DFT results

MgTaCo2 [P4/mmm]
functional: HSE06
remark: doubtful; without LO-TO splitting
highest Γ-point phonon frequency: 269 cm^-1

HfInNiRh [F$\bar{4}$3m]
functional: HSE06
remark: without LO-TO splitting
highest Γ-point phonon frequency: 177 cm^-1

Mn2As [P4/nmm]
functional: PET-OMat-S (machine-learned potential)
remark: without LO-TO splitting
highest Γ-point phonon frequency: 308 cm^-1

gamma-Ge$_{3}$N$_{4}$ [Fd$\bar{3}$m], [001] axis strained uniaxially by -1%
functional: Hartree-Fock
remark: without LO-TO splitting
highest Γ-point phonon frequency: 986 cm^-1
measured: unstrained Ge3N4 (Fd-3m): highest zone-centre phonon 856 cm⁻¹ (powder, Raman spectroscopy)

P$_{2}$W [C2/m], (100) plane strained biaxially by +1.5%
functional: PET-OMat-S (machine-learned potential)
remark: without LO-TO splitting
highest Γ-point phonon frequency: 467 cm^-1
measured: unstrained P2W (C2/m): highest zone-centre phonon 508 cm⁻¹ (single crystal, Raman scattering)

Ba$_{4}$O$_{5}$Pb [I4], (001) plane strained biaxially by +3%
functional: PBEsol
remark: without LO-TO splitting
highest Γ-point phonon frequency: 362 cm^-1

CdZn3Hg2S5Se [Cm], +3.6% biaxial strain in the (001) plane
functional: PET-MAD-S 1.6+D3(BJ) (machine-learned potential)
remark: without LO-TO splitting
highest Γ-point phonon frequency: 311 cm^-1

BePbSb$_{2}$ [I$\bar{4}$2d], (100) plane strained biaxially by +1%
functional: PET-OMAD-S (machine-learned potential)
remark: without LO-TO splitting
highest Γ-point phonon frequency: 486 cm^-1

AtSe [P$\bar{1}$]
functional: BEEF-vdW
remark: without LO-TO splitting
highest Γ-point phonon frequency: 238 cm^-1

CsPbBr3 [Cmcm]
functional: r2SCAN
remark: without LO-TO splitting
highest Γ-point phonon frequency: 144 cm^-1

Cs2HgF5 [P4/mmm]
functional: PBEsol
remark: without LO-TO splitting
highest Γ-point phonon frequency: 417 cm^-1

NbO$_{6}$ScSr$_{2}$ [Fm$\bar{3}$m], at the lattice parameters of Ba$_{2}$ScNbO$_{6}$
functional: HSE06
remark: without LO-TO splitting
highest Γ-point phonon frequency: 816 cm^-1

GaPSe$_{4}$ [P$\bar{4}$2c]
functional: rVV10
remark: without LO-TO splitting
highest Γ-point phonon frequency: 404 cm^-1

ZrInSe [P4/nmm]
functional: r2SCAN
remark: without LO-TO splitting
highest Γ-point phonon frequency: 216 cm^-1

ordered HgSe$_{0.75}$Te$_{0.25}$ [R3m], (11$\bar{2}$0) plane strained biaxially by +2.4%
functional: SG4
remark: without LO-TO splitting
highest Γ-point phonon frequency: 165 cm^-1

ordered MgAs$_{0.5}$P$_{3.5}$ [P1]
functional: r2SCAN
remark: without LO-TO splitting
highest Γ-point phonon frequency: 481 cm^-1

AuZn [P$\bar{6}$m2]
functional: rev-vdW-DF2
remark: without LO-TO splitting
highest Γ-point phonon frequency: 153 cm^-1

ordered Ga$_{0.75}$Al$_{0.25}$P$_{0.25}$As$_{0.75}$ [R3m], (11$\bar{2}$0) plane strained biaxially by -1.2%
functional: HSE06
remark: without LO-TO splitting
highest Γ-point phonon frequency: 396 cm^-1

Cs$_{2}$HgP$_{2}$Rb$_{2}$ [R$\bar{3}$m]
functional: PET-MAD-S 1.6+D3(BJ) (machine-learned potential)
remark: without LO-TO splitting
highest Γ-point phonon frequency: 330 cm^-1

GeSb$_{2}$Te$_{4}$ [R3m], [11$\bar{2}$0] axis strained by +3%, remaining dimensions unchanged
functional: rVV10
remark: without LO-TO splitting
highest Γ-point phonon frequency: 165 cm^-1
measured: GeSb2Te4 (alloy, R-3m): highest zone-centre phonon 172.5 cm⁻¹ (film, Raman scattering at 633 nm)

ordered Cd$_{0.5}$Hg$_{0.5}$Se$_{0.5}$Te$_{0.5}$ [I2$_{1}$2$_{1}$2$_{1}$]
functional: r2SCAN
remark: without LO-TO splitting
highest Γ-point phonon frequency: 174 cm^-1

AuCu$_{4}$Hf [F$\bar{4}$3m], (001) plane strained biaxially by +1%
functional: PBEsol
remark: without LO-TO splitting
highest Γ-point phonon frequency: 339 cm^-1

Ni$_{2}$Ta$_{5}$ [I4/mmm]
functional: r2SCAN
remark: without LO-TO splitting
highest Γ-point phonon frequency: 216 cm^-1

Al$_{4}$As$_{4}$GaN [I$\bar{4}$]
functional: PBEsol
remark: without LO-TO splitting
highest Γ-point phonon frequency: 574 cm^-1